Simulation summary

AlMgLiO3 (Imm2)
functional: ωB97X
computed smallest direct gap: 12.56 eV

Pd2Rb3CsTe4 (C2)
functional: r2SCAN
remark: doubtful
mean electron mass: 0.51 electron masses

Pb5GeTe6 (C2/m)
functional: r2SCAN
volume: 33.5 Å³ per atom

LiKO (I4/mmm)
functional: MACE-MPA-0 (machine-learned potential)
bulk modulus: 25 GPa

trirutile-type Ta2MgO6, under biaxial strain of -1.5% in the (001) plane
functional: PET-OMat-S+D3(BJ) (machine-learned potential)
energy relative to the unstrained cell: 5.595 meV/atom
mean in-plane stress, positive in tension: -5.249 GPa

PtSnTiTe6 (P3m1)
functional: r2SCAN+D3(BJ)
lowest optical phonon at the zone centre (negative if imaginary): 19.54 cm⁻¹

VAg3 (Pm-3m)
functional: PBEsol
energy of formation: 0.36 eV per atom

GaScMgO4 (Imma)
functional: r2SCAN
remark: doubtful
hole mass (harmonic mean over directions): 1.129 m_e

AlCuNiZr (F-43m), under biaxial strain of +0.75% in the (001) plane
functional: EAM (force field)
lowest optical phonon at the zone centre (negative if imaginary): 160.6 cm⁻¹

Al2Rh3Mo (P4/mmm)
functional: LDA (VWN)
density of states within about 0.2 eV of the Fermi level: 0.401 states/eV per atom

AuTi3 (P4/mmm)
functional: LDA
density of states within about 0.2 eV of the Fermi level: 0.955 states/eV per atom
mean Fermi velocity: 2.201 10⁵ m/s

CuIrScMg (F-43m)
functional: revTPSS
computed band gap: 0.00 eV

Ti2Ag2NiCuZn2 (P-4m2)
functional: r2SCAN
energy of formation: -0.07 eV per atom

Pd3FeZn2 (P4/mmm), on the lattice of Pd3FeCu2
functional: MS-B86bl
density of states within about 0.2 eV of the Fermi level: 0.537 states/eV per atom
spin polarisation near the Fermi level: -42.91 %
largest spin moment on one atom: 3.186 μB

beta-SiC, under biaxial strain of +0.5% in the (111) plane
functional: r2SCAN
computed band gap: 1.69 eV
lab value: unstrained SiC (3C, F-43m): band gap 2.36 eV (300 K)

CsIF6 (R-3)
functional: r2SCAN
remark: doubtful: two programs disagree under PBEsol
lowest optical phonon at the zone centre (negative if imaginary): -76.10 cm⁻¹

PbGe3Se2Te2 (Cm)
functional: PET-OMat-S (machine-learned potential)
lowest optical phonon at the zone centre (negative if imaginary): 44.19 cm⁻¹

PdMg5 (P-62m)
functional: PET-MAD-S 1.6 (machine-learned potential)
energy of formation: -0.20 eV per atom

CuYSe2 (C2/m)
functional: r2SCAN
mean distance from Cu to its 4 nearest neighbours: 2.457 Å

Al2Zn2Ba (P4/mmm)
functional: HSE06
volume: 22.6 Å³ per atom

Sn2GeSe3 (P3m1), under biaxial strain of +0.8% in the (11-20) plane
functional: PBEsol
lattice constant a: 4.128 Å
lattice constant c: 10.22 Å
density: 6.058 g/cm³
mean distance to the nearest neighbour: 2.846 Å
shortest distance from Ge to its first shell of neighbours: 2.756 Å
longest distance from Ge to its first shell of neighbours: 2.942 Å

ceria (CeO2) (Fm-3m), +0.5% biaxial strain in the (111) plane
functional: r2SCAN
volume: 13.4 Å³ per atom
lab value: unstrained CeO2 (Fm-3m): volume 13.19 Å³/atom (295 K, diffraction)

Al2CuAg (Cm)
functional: SevenNet-0 (machine-learned potential)
remark: without LO-TO splitting
top optical phonon: 308 cm⁻¹

ordered Bi2Se0.5Te2.5 (R-3m), -0.8% uniaxial deformation along [1-100]
functional: r2SCAN+rVV10
lattice constant a: 4.323 Å
lattice constant c: 62.43 Å
density: 7.617 g/cm³
mean distance to the nearest neighbour: 3.071 Å
shortest distance from Se to its first shell of neighbours: 3.096 Å
longest distance from Se to its first shell of neighbours: 3.102 Å